Simulation summary

HSE06 predicts that a neutral La vacancy in LaAg2O4 (space group I41/a) (28-atom cell, from the pure elements) (remark: doubtful: it includes the strain energy of another functional's geometry) has a defect formation energy of 10.48 eV.

r2SCAN gives the IrAg2Zn8 (001) surface (space group Immm, orthorhombic) (slab thickness = 11.3 Å) (remark: doubtful) a density of states within about 0.2 eV of the Fermi level of 0.316 states/eV per atom.

HSE06 predicts that neutral antisite tellurium on the selenium sublattice in Ag2CdSiSeTe3 (space group Cm, monoclinic) (vs. pure elements, 32 atoms/cell) (remark: doubtful: it includes the strain energy of another functional's geometry) has a defect formation energy of 0.41 eV.

HSE06 gives the ordered GaP0.6As0.4 (010) surface (space group Cm, monoclinic) (slab thickness = 3.9 Å) an ionization energy of 5.90 eV.

HSE06 predicts that the (110) surface of Ba2Ir3O8 (space group C2/m) (16.7 Å film) has a calculated band gap of 0.00 eV.

PBEsol gives RuPd2NiGe2 (space group P4_2/nmc, tetragonal) a volume of 14.1 Å³/atom.

HSE06 predicts that the ordered Ga0.5Al0.5Bi (11-20) surface (space group R3m, rhombohedral) (slab thickness = 6.7 Å) has an ionization energy of 4.54 eV.

r2SCAN+rVV10 predicts that a neutral F vacancy in LiCoSO4F (space group P-1) (32-atom cell) has a calculated widest gap near the Fermi level of 0.900 eV and a calculated gap between filled and empty levels of 0.000 eV.

PBEsol predicts that a 2D form of TeAsCl has a calculated widest gap near the Fermi level of 1.743 eV and a calculated gap between filled and empty levels of 1.743 eV.

PET-OMat-S (machine-learned potential) gives the Hf3Co2Cu (110) surface (space group P4/mmm, tetragonal) (slab thickness = 8.9 Å) a surface energy of 1.41 J/m2.

SevenNet-l3i5 (machine-learned potential) gives the Sc2ZrN3 (001) surface (space group Immm, orthorhombic) (slab thickness = 14.3 Å) a surface energy of 1.97 J/m2.

PBEsol gives the Co2PtNi2Al5 (101) surface (space group P4/mmm, tetragonal) (slab thickness = 8.3 Å) a work function of 4.24 eV.

B3LYP gives S substituting for Se (site 1 of 5) in Mo4Se5Te3 (space group Cm) (20% S) a calculated widest gap near the Fermi level of 1.600 eV and a calculated gap between filled and empty levels of 1.600 eV.

Measurements on Ta2SnO6 (Cc) find a volume of 12.85 Å³/atom (diffraction). HSE06 gives Ta2SnO6 (space group C2/m, monoclinic) a volume of 14.6 Å³/atom.

HSE06 gives a chlorine dopant on a selenium site (site 2 of 2) in Y5SbSe4 (space group C2/m, monoclinic) (substituted fraction x = 1/20) (remark: doubtful: it includes the strain energy of another functional's geometry) a substitution energy of 1.53 eV.

HSE06 gives NbPd9Ag2 (space group P4/mmm, tetragonal) a density of states within about 0.4 eV of the Fermi level of 0.495 states/eV per atom.

WC predicts that Pb substituting for In (site 2 of 3) in In3Al2N3P2 (space group Cm) (1 in 9) (remark: doubtful: it includes the strain energy of another functional's geometry) has a substitution energy of 1.81 eV.

rSCAN gives BaSrCrNbO6 (space group F-43m, cubic) (remark: not the ground state) a largest spin moment on one atom of 2.760 μB.

MACE-MPA-0 (machine-learned potential) gives a zinc dopant on a cobalt site (site 2 of 2) in Co3Ni (space group I4/mmm, tetragonal) (substituted fraction x = 1/24) a substitution energy of -0.01 eV.

PBEsol predicts that a neutral Al-on-Rh antisite (14-fold site) in YRh4Ga2Al (space group R-3m) (32-atom cell) has a density of states within about 0.4 eV of the Fermi level of 0.412 states/eV per atom.

LDA gives a 2D form of Cu2CrS4 (space group P-42m, tetragonal) (3-layer slab) an electron affinity of 5.44 eV.

HSE06 gives the ScHfRhCo (110) surface (space group F-43m, cubic) (slab thickness = 6.7 Å) a work function of 4.06 eV.

HISS predicts that a neutral Au vacancy in Mg2RhAu (space group Fm-3m) (32-atom cell) has a density of states within about 0.4 eV of the Fermi level of 0.289 states/eV per atom.

r2SCAN+SOC predicts that the (101) surface of RhPdBi4 (space group P4/mmm) (15.4 Å film) (remark: doubtful: it includes the strain energy of another functional's geometry) has a surface energy of 0.48 J/m2.